Computed values

Compound	Space group	observed	Functional	Atomic volume [Å³/atom]
Ta5Ga2Sn	#140	-	r2SCAN	17.4
ordered BaIn0.5Ga1.5Al2	#115	-	r2SCAN	23.6
La2AgBiS5	#62	-	r2SCAN	23.9
Ti2Ni2AlBi	#122	-	r2SCAN	16.9
Zr3Ti2Co3	#63	-	r2SCAN	16.6
Y4SbTe7	#115	-	r²SCAN+rVV10	28.7
ordered Hf0.5Zr0.5	#12	-	r2SCAN	22.9
Sc3Ni4Ge2Si2	#71	-	r2SCAN	14.4
Mo2Rh3Pt3	#187	-	r2SCAN	14.6
C7H9BO3	#14	-	r²SCAN+rVV10	8.4
Li3PaBr2Cl6	#12	-	r²SCAN+rVV10	24.6
Zr2RhAs	#38	-	r2SCAN	18.6
Ni6GaAl2	#164	-	r2SCAN	11.3
CsGdPo2	#166	-	r²SCAN+rVV10	42.1
Cs2SnGeI6	Fm-3m	-	r²SCAN+rVV10	43.5
ordered K0.5Li0.5ZnCl3	#15	-	r²SCAN+rVV10	25.8
Tl3Cu2MnBr9	#164	-	r²SCAN+U+rVV10	26.9
C5H8O3	C2/c	volume 8.71 Å³/atom (100 K, diffraction)	r²SCAN+rVV10	8.2
C21H48N3NaZn	P1	-	r²SCAN+rVV10	8.3
Pd6Sn2P	#189	-	r2SCAN	16.1
Tl2Zr(PO4)2	#147	-	r2SCAN	17.0
BiCu2VO6	P-1	-	r2SCAN	12.7
BaAg2Pa2S7	#139	-	r²SCAN+rVV10	23.9
Rb3Cu2HgCl9	#164	-	r²SCAN+rVV10	24.3